- rhenium ditelluride in #205, (001) slab, 13.1 Å thick layer: PBE DOS near E_F (about ±0.2 eV) 0.611 states/eV per atom
- chalcopyrite cadmium tin diarsenide in #122, (110) slab, 4.3 Å thick layer: PBEsol surface energy 0.5 J/m2
- trigonal iridium ditelluride: PBE average volume per atom 25 Å³ per atom; vs measured: IrTe2 (C2): volume 23.77 Å³/atom (100 K, diffraction)
- tungsten molybdenum telluride WMoTe4 in #187: revPBE calculated largest spacing between adjacent energy levels near the Fermi level 0.750 eV, calculated HOMO-LUMO energy gap ΔE_HL 0.750 eV
- trinickel silicide in #123, Sb_{Si} defect, 25% Sb doping, +2% biaxial strain in the (001) plane: PBEsol (remark: doubtful: the average over energy may be far from the value at the Fermi level itself, and can even change the other way) DOS near E_F (about ±0.4 eV) 0.536 states/eV per atom
- GaIn3Te2SeS in #8: PBEsol+D3(BJ) calculated VBM–CBM gap 0.3 eV
- cobalt nickel silicide CoNiSi2 in #25, (110) slab, 6.5 Å thick layer: PBEsol mean nearest-neighbour distance 2.291 Å, slab thickness d between the centres of the outermost atoms 4.401 Å, smallest interatomic separation 2.211 Å
- Fe3Co2Pt intermetallic in #123: PBE (remark: without LO-TO splitting) highest optical phonon frequency at Γ 264 cm⁻¹
- Ga5AsSb4 in #8, (010) slab, 8.5 Å thick layer: LDA ionisation energy 4.7 eV
- NaCl-type hafnium(IV) carbide, Zr_{Hf} defect, site fraction 1/16: LDA unit-cell parameter a 4.583 Å, average of the 6 shortest interatomic distances from the doping site 2.305 Å, volumetric strain based on volume per atom 0.285 %
- Cd4Zn2S3Se3 in P3m1: PBE unit-cell parameter a 4.168 Å, cell parameter along the c axis 20.63 Å
- platinum chromium antimonide PtCrSb2, (10-10) slab, around 7 angstroms thick, outermost antimony swapped out for arsenic: PBEsol workfunction 4.9 eV